When Cl4LiMo (P2/c) is calculated with r²SCAN+rVV10, the site magnetic moment (max.) is 1.95 Bohr magnetons and the saturation magnetisation μ_0M_s is 0.00 T.

When BaO6Ru2 (P-31m) is calculated with r²SCAN+rVV10, the transport spin polarization for the optimal current direction is 0.0 %, the maximum altermagnetic spin splitting is 0.00 eV and the avg. altermagnetic splitting ΔE_avg is 0.000 eV.

When PbSe2Ta (P-6m2) is calculated with r2SCAN, the rigidity modulus is 24 GPa and the elastic modulus (E) is 64 GPa.

We ran PBE on Zr5B6H4 (R-3m) and found that its rigidity modulus is 144 GPa and its elastic modulus (E) is 347 GPa.

We ran the Bethe-Salpeter equation (on r²SCAN's bands) on lutetium hafnate (P1) and found that its BSE-calculated electron–hole binding energy of the lowest-lying spin-singlet exciton is 0.806 eV, its E(first bright exciton) − E(S_1) is 256 meV, its splitting between the lowest singlet and the first non-dark singlet is 182 meV and its exciton singlet–triplet splitting is 47.9 meV.

We ran r2SCAN on germanium diiodide (P4_12_12) and found that its magnetic moment per atom is 0.00 μB per atom.

We ran r2SCAN on beryllium fluoride (I4_132) and found that its volume per atom is 23.4 Å^3/atom. In experiments on BeF2 (P6222), the volume is 12.43 Å³/atom (diffraction).

When CuGeS3Y (Cmcm) is calculated with HSE06, the formation energy from the elements is -1.02 eV atom⁻¹.

We ran HSEsol on BaBeSi2Te6 (C2) and found that its formation energy from the elements is -0.45 eV atom⁻¹.

When CsAu (Pm-3m) is calculated with r²SCAN+rVV10, the bulk modulus K is 17 GPa.

We ran r²SCAN+U on O4SnV (Cmmm) and found that its theoretical density is 5.91 g/cm3 and its formation energy ΔE_cp relative to the most competing phases is 23 meV per atom.

We ran r2SCAN on BeCdRh3 (Pm-3m) and found that its volume per atom is 14.3 Å^3/atom.